## RhBr3 (space group C2/m, monoclinic)
HSE06+D3 results
cell volume per atom: 27 Å³/atom

## ordered AgTe0.5S1.5 (space group Cc, monoclinic)
HISS+SOC results
computed band gap Eg: 2.8 eV

## Cu2SnP2 (space group P-3m1), (11-20) surface, 3.8 Å film
DFT-PBEsol results
surface energy: 0.7 J/m²

## ordered Sb2Se2.5S0.5, 2D sheet
DFT-PBEsol results
remark: doubtful
EA: 4.5 eV

## CoPdNi3 (space group Cm, monoclinic), (0 1 0) surface plane, d_slab = 5.1 Å
DFT-HSE06 results
remark: doubtful: the cells may be in different spin or electronic states, so their differences needn't come from the stated change
net spin moment: 1.0 μ_B/atom

## La2FeZnC (space group P4/mmm, tetragonal), Ni-for-Zn substitution (Ni_Zn), 1-in-6 replacement
AM05 results
remark: doubtful: the cells may be in different spin or electronic states, so their differences needn't come from the stated change
density of states N(E) averaged over approximately EF ± 0.4 eV: 0.808 states/eV per atom

## Li, (0001) slab, ca. 15 Å thick, outermost lithium exchanged for magnesium
DFT (LDA) results
density of states N(E) averaged over approximately EF ± 0.2 eV: 0.529 states/eV per atom

## Na2CdSnBr6 (space group R3, rhombohedral), In-for-Sn substitution (In_Sn), 1-in-4 replacement
PBE0 results
remark: doubtful
computed largest spacing between adjacent energy levels near the Fermi level: 1.510 eV

## Y3Ru2Zn (space group P4/mmm, tetragonal), (1 1 0) surface plane, d_slab = 7.2 Å
DFT-r2SCAN results
E_vac − EF: 3.7 eV

## Ni2CuAl3 (space group P21/m, monoclinic), neutral antisite Cu on the Ni sublattice (Cu_Ni) (site 2 of 2), 24-atom host supercell
DFT-HSE06 results
density of states N(E) averaged over approximately EF ± 0.4 eV: 0.209 states/eV per atom

## CdZn6S7 (space group C2, monoclinic), neutral Cu interstitial (Cu_i), 28-atom cell, chemical potentials of the pure elements
DFT-PBEsol results
energy of formation: 2.8 eV

## CsKO (space group C2/m, monoclinic), (0 0 1) surface plane, d_slab = 20.3 Å
HISS+SOC results
EA: 0.8 eV

## TiGeO4 (space group C2/m, monoclinic), (1 1 0) surface plane, d_slab = 10.5 Å
HISS results
remark: doubtful: it includes the strain energy of another functional's geometry
surface energy: 0.8 J/m²

## Ti2Ir2Co2ZnAl (space group P-4m2, tetragonal), neutral antisite Ir on the Ti sublattice (Ir_Ti) (site 2 of 2), 32-atom host supercell
DFT-PBEsol results
density of states N(E) averaged over approximately EF ± 0.4 eV: 0.524 states/eV per atom
spin polarization P close to the Fermi level: 24.47 %
total magnetic moment per cell: 5.037 μ_B
maximum spin magnetic moment on a single atom: 0.826 μ_B

## delafossite CuInO2 (space group R-3m, rhombohedral)
DFT-PBEsol results
cell volume per atom: 14 Å³/atom
experiment: volume = 13.60 Å³/atom (diffraction)

## Fe3Al2Si3 (space group P-1, triclinic), Sn-for-Si substitution (Sn_Si) (6-fold site), 1-in-12 replacement
DFT-r2SCAN results
a: 4.608 Å
lattice parameter b: 6.292 Å
lattice constant c: 7.439 Å
average distance from the impurity site to the 6 nearest atoms: 2.542 Å
change in cell volume per atom: 2.447 %

## Ti2SnO6 (space group P-31m), In substituting for Ti, 1 in 6
MS1 results
total magnetic moment per cell: 1 μ_B
maximum spin magnetic moment on a single atom: 0.078 μ_B

## ordered W0.5Mo1.5N (space group P-4m2, tetragonal), neutral antisite Mo on the W sublattice (Mo_W), 24-atom cell, chemical potentials of the pure elements
r2SCAN+SOC results
remark: doubtful: it includes the strain energy of another functional's geometry
energy of formation: -0.4 eV

## GaAl6As7 (space group I-4m2), neutral Li interstitial, 28-atom cell, from the pure elements
SCAN+rVV10 results
remark: doubtful: it includes the strain energy of another functional's geometry
energy of formation: 0.4 eV

## Ni3AuSn6 (space group C2/m, monoclinic)
HSEsol results
computed band gap Eg: 0.0 eV

## ordered Mg0.375Cd0.25Zn0.375O (space group P3m1, trigonal), neutral vacant Mg site (Va_Mg) (site 1 of 3), 48-atom cell, chemical potentials of the pure elements
DFT-PBEsol results
energy of formation: 8.1 eV

## MoCr2 (space group P63/mmc, hexagonal), (10-10) surface plane, d_slab = 12.4 Å
DFT-r2SCAN results
surface energy: 3.2 J/m²

## Zr4CuC2N (space group R-3m, rhombohedral), neutral vacant Zr site (Va_Zr) (3-fold site), 32-atom host supercell
DFT-r2SCAN results
density of states N(E) averaged over approximately EF ± 0.4 eV: 0.455 states/eV per atom

## W4Ni9 (space group R-3m)
DFT-r2SCAN results
a: 4.625 Å
lattice constant c: 25.06 Å

## Ca2TiIr3 (space group P63/mmc, hexagonal), neutral vacant Ti site (Va_Ti), 36-atom host supercell
DFT-r2SCAN results
density of states N(E) averaged over approximately EF ± 0.4 eV: 0.630 states/eV per atom

## BaFeRhAs2 (space group I-4m2, tetragonal), (1 0 0) surface plane, d_slab = 6.0 Å
HSE12 results
remark: doubtful: it includes the strain energy of another functional's geometry
surface energy: 0.1 J/m²

## TmIn3 (space group Pm-3m, cubic), (1 1 1) surface plane, d_slab = 5.3 Å
DFT-r2SCAN results
remark: doubtful: the cell isn't fully relaxed
E_vac − EF: 3.4 eV

## Mo2CrRuN4 (space group P3m1), (11-20) surface, 7.0 Å film
MS-B86bl results
computed band gap Eg: 0.0 eV

## Ir2CoAl4 (space group R-3m), (0001) surface, 13.3 Å film
BEEF-vdW results
E_vac − EF: 4.6 eV

## RuNi5Cu2 (space group Immm, orthorhombic)
SevenNet-l3i5 (machine-learned potential) results
shear modulus (VRH average): 72.17 GPa
Young's modulus (Voigt–Reuss–Hill average): 194.0 GPa
Poisson's ratio from the Hill-averaged bulk and shear moduli: 0.344
polycrystalline longitudinal sound velocity: 5.669 km s⁻¹
polycrystalline shear wave velocity: 2.765 km s⁻¹
ΘD (elastic): 410.1 K

## CaY2Cu6 (space group P6/mmm, hexagonal), (10-10) surface plane, d_slab = 6.3 Å
SG4 results
remark: doubtful
density of states N(E) averaged over approximately EF ± 0.2 eV: 0.746 states/eV per atom

## Co3Cu2Al8 (space group Cmmm), (110) surface, 13.1 Å film
DFT (LDA) results
computed band gap Eg: 0.0 eV